Calculated properties

gas-phase dissociative electron attachment e⁻ + MoCl3(OtBu) → MoCl3⁻ + OtBu | PBE0-D3(BJ)//ωB97X-D3(BJ) (remark: not checked against measurements) | thermodynamic energy threshold E_thr at 0 K: 1.01 eV
silanol-terminated SiO2 (α-cristobalite, (101) face) with 4.9 single ≡Si–OH sites per nm², O atom (in Cl2HOSi; bonded to H and Si; accepting an H bond from O, donating an H bond to O) of the adsorbed product of the step O-SiCl3* + H2O → O-SiCl2(OH)* + HCl (earlier: SiCl4 binds at O-H and loses Cl as HCl), coverage = 0.61/nm2 | r²SCAN ΔSCF on r²SCAN+rVV10 geometries (remark: not checked against measurements; the product may have lower forms) | O 1s CLS relative to O coordinated to 2 H in an isolated H2O molecule: -1.37 eV | initial-state part of BE(O 1s) − BE(1s of O bonded to 2 H in H2O gas): 0.80 eV | final-state relaxation contribution to the O 1s chemical shift from oxygen bonded to 2 hydrogen atoms in the free H2O molecule: -2.17 eV
O at the Ir(111)/TaN(0001) coincidence interface with N-terminated WC-type TaN, areal solute density 1/1.02 nm⁻², commensurate 16:13 surface cells, θ = 13.9°, ε(TaN) = 2.7%, 2.7% | RPBE (remark: the same calculation in r2SCAN missed its lab check; an idealized interface, with no sites tried inside the TaN; the fracture surfaces are metastable) | Rice-Wang change in work of separation per solute atom, solute on the TaN fracture surface (negative if embrittling): -3.62 eV
scandium-doped AlN, hexagonal BN-like polymorph with planarity enforced, 27.1% cation-site doping, epitaxially strained to the (0001) plane of the wurtzite phase at -1% biaxial strain, single Al35Sc13N48 SQS | HSE06 on r²SCAN+rVV10 geometries (remark: this method missed its lab check) | calculated VBM–CBM gap (counting any defect levels): 2.77 eV
Pr-substituted m-phase HfO2 (P21/c) with a Pr cation fraction of 12.5% and a compensating O-vacancy fraction of 3.12%, fully relaxed Hf28Pr4O62 supercell, one special quasi-random structure | DFT (LDA) | εr^S (static, mean): 17.9 | smallest principal static relative permittivity, strain-clamped: 15.3 | intermediate principal component of the static permittivity tensor (clamped): 18.4 | greatest principal value of the static relative permittivity tensor at zero strain change: 19.9
an isolated pair of neutral P and Co atoms, lowest electronic state found, spin-unrestricted | scalar-relativistic PBE0 (remark: unlike r2SCAN's) | Nα − Nβ at R = 1.5 Å: 4 | Nα − Nβ at R = 1.8 Å: 2
Ruddlesden-Popper form of Sr2HfO4, (001) epitaxial film at a biaxial misfit strain of +2%, P42/ncm phase | DFT-PBEsol (remark: not checked against measurements) | strain energy relative to the unstrained cell: 59.7 meV per formula unit | average in-plane stress σ_avg (> 0 for tension): 4.4 GPa
amorphous Ta2O5 surface with an OH density of 4.7 nm⁻², reaction O-H* + Ru(EtCp)2 → O-Ru(EtCp)* + EtCpH (Ru(EtCp)2 = bis(ethylcyclopentadienyl)ruthenium) at a full inhibitor layer of acetylacetone (enol) (bound by Hacac + OH* → C5H7O2* + H2O; 3.1 per nm²), 1.27 nm² of surface per supercell | rev-vdW-DF2//r²SCAN+rVV10 (remark: not checked against measurements; one patch of a glass that a learned potential made; the slab has a lower form) | energy change of reaction from isolated reactants to adsorbed products: 1.07 eV | ΔE_rxn (separated reactants → separated products): 1.43 eV
(111)-oriented TiN terminated by a full monolayer of NH instead of the next plane of nitrogen, reaction N-H* + MoCl5 → N-MoCl4* + HCl, 0.93 nm² of surface per supercell | r²SCAN+rVV10 | product-state length of the newly formed Mo–N bond: 2.51 angstrom
hexagonal lanthanum sesquioxide in P-3m1, #164, chlorine on the oxygen site (Cl_O), Wyckoff 1a site with 6 La + 6 O neighbours, mean distance 2.94 Å, chemical potentials set to the elemental phases | r²SCAN with HSE06 band edges (remark: a lower state may be missing; not checked against measurements) | defect formation energy E^f for a mid-gap Fermi level: 1.27 eV | equilibrium charge state for a mid-gap Fermi level: 1 e
OH-terminated amorphous InGaZnO4 (6.9 OH nm⁻²), surface Ga atom (bonded to 5 O; 4.4 Å below the adsorbate-free surface's top heavy atom) beside intact adsorbed TiCl4, coverage = 0.86/nm2 | r²SCAN ΔSCF on r²SCAN+rVV10 geometries (remark: its lab check passed, but had no case like this; one small patch, and a learned potential made the glass; the surface is metastable, as it has a lower form; its calibration, in a metal, may not carry over; a bond of the surface opens) | Ga 2p3/2 XPS peak position on a binding-energy scale zeroed at the adsorbate-free surface's vacuum level and calibrated with one measured line: 1122.11 eV
La-doped polar orthorhombic Hf0.5Zr0.5O2 (Pca2₁) with La on 18.8% of cation sites and charge-compensating vacancies on 4.69% of O sites, fully relaxed Hf13Zr13La6O61 supercell, one special quasi-random structure | DFT-HSE06 (remark: the polar phase is strongly distorted) | εr^S (static, mean): 25.4 | static dielectric constant along the long a axis at fixed strain: 25.1 | static dielectric tensor component ε22 at constant strain: 25.0 | low-frequency dielectric constant along [001], the polar axis, at constant strain: 26.2
wurtzite GaN in P63mc, Si on Ga's site next to interstitial F, charge 0, atom: Si with 1 F at 1.79 Å and 4 N at 1.83 to 1.85 Å, part of the defect | r²SCAN ΔSCF (remark: such values missed their lab check; the frozen core may make Si's shifts 10 to 20% too large) | Si 2p core-level binding energy shift relative to substitutional Si on the Ga site in charge state +1: -0.16 eV | initial-state contribution to the Si 2p core-level shift relative to substitutional Si on the Ga site in charge state +1: -0.12 eV | core-hole screening contribution to the Si 2p binding-energy shift with respect to substitutional Si_Ga with charge +1: -0.04 eV
anion-doped polar o-ZrO2 with 3.12% of the anion sites occupied by N and 1.56% of the O sites vacant as charge compensation, mechanically free, Zr32O61N2 cell, monodomain, long axis as 1, polarization as 3, sign of P taken from the fluorite reference | DFT-PBEsol (remark: not checked against measurements) | stiffness tensor element c11: 365 GPa | stiffness tensor element c22: 373 GPa | stiffness tensor element c33: 375 GPa | stiffness tensor element c23: 130 GPa | stiffness tensor element c13: 116 GPa | stiffness tensor element c12: 148 GPa
the gas-phase dissociative ionization e⁻ + SiH2(vinyl) → SiH(vinyl)⁺ + H + 2 e⁻ | CCSD(T)//ωB97X-D3(BJ) (remark: not checked against measurements) | thermodynamic energy threshold E_thr at 0 K: 11.10 eV
Ir(111) (clean surface), C atom (bonded to 3 H and C; C-C 1.52 Å; 3.0 Å above the adsorbate-free surface's top heavy atom) of intact adsorbed AlEt3, coverage = 0.98/nm2 | RPBE ΔSCF on r²SCAN+rVV10 geometries (remark: not checked against measurements; partly dissociated, with a bond stretched by over 18%) | core-level C 1s binding-energy shift (relative to C bonded to 3 H and C in gaseous AlEt3, after adding the adsorbate-free surface's work function): -0.86 eV
amorphous indium gallium zinc oxide with an atomic ratio of In:Ga:Zn = 2:1:3, O atom (bonded to 2 In and 2 Zn; 3.06 Å from the defect) at interstitial H (charge -1; as a hydroxyl; nearest metals Zn at 2.4 Å, Zn at 2.5 Å, In at 2.6 Å, In at 2.6 Å and In at 2.7 Å) | LAK on r²SCAN geometries (remark: such values missed their lab check; a learned potential made the glass; metals trap two of the electrons, and in HSE06 such forms are almost never as stable as charge +1; includes a lasting rearrangement of the glass) | C_Q(¹⁷O): -0.72 MHz
Au2PbP2 in Cmcm, axes a < c < b | DFT-r2SCAN | a: 3.283 angstrom | cell parameter along the b axis: 11.444 angstrom | c lattice constant: 11.265 angstrom; vs experiment: a = 3.236, b = 11.371, c = 11.218 Å (diffraction, on the paper's own axes)
slab of Si(001) with an otherwise unterminated 2×1 surface, band of the Ge-H stretch of GeH bonded to three Si (one mode per cell) at the reacting site before the step Cl* + H* → HCl(g) (at the two atoms of one dimer (Si-Cl and Ge-H)), computational cell 2.4 nm² in area | DFT-PBEsol (remark: not checked against measurements; rough, from few k-points) | IIR per cell (in-plane, x + y): 18 km/mol
bare Al(100) following fluorine adsorption, 12.6 × 10¹⁴ cm⁻² F added, removal of one surface atom as AlF(g), periodic surface cell, 1.27 nm² in area | rev-vdW-DF2//r²SCAN+rVV10 (remark: not checked against measurements; a rebuilt layer, which a real surface needn't reach; an upper bound) | energy of removal at the most favourable site found, using surface ligands where any are needed: 2.66 eV
amorphous Al2O3 with 7.2 OH per nm², C atom (bonded to 3 H and C; one of 3 alike) of intact adsorbed AlEt3, coverage 0.90 per nm² | HSE06 ΔSCF on r²SCAN+rVV10 geometries (remark: not checked against measurements; one small patch, and a learned potential made the glass; the surface is metastable, as it has a lower form) | C 1s core-level shift (CLS) referenced to the C atom with 3 H and one C as neighbors in an isolated triethylaluminum (TEA) molecule: -1.34 eV
[Bi(H2O)8]³⁺(aq) + C4H4O6²⁻(aq) ⇌ [Bi(C4H4O6)(H2O)5]⁺(aq) + 3 H2O, ligand, in any protonation state: L-tartrate | PBE0-D3(BJ)/SMD//B3LYP-D4 with no outer waters (remark: the same calculation in ωB97M-V/SMD missed its lab check; the method's mean absolute error on like measurements is 8.8 log units) | log K for binding at 25 °C: 17.1
MoCo2B4 in Immm, r2SCAN structure, axes a < b < c | LAK | G/A (ballistic) across (001): 0.390 ×10¹⁵ S/m² | G/A (ballistic) across (100): 0.505 ×10¹⁵ S/m² | G/A (ballistic) across (010): 0.602 ×10¹⁵ S/m² | G/A (ballistic) across (110): 0.578 ×10¹⁵ S/m² | G/A (ballistic) across (101): 0.502 ×10¹⁵ S/m² | G/A (ballistic) across (011): 0.591 ×10¹⁵ S/m²
monoclinic HfO2 in P21/c, interstitial F | DD-RSH-CAM (remark: a lower state may be missing; the guest may have taken a host atom's site; this method missed its lab check) | most positive stable charge: 1 e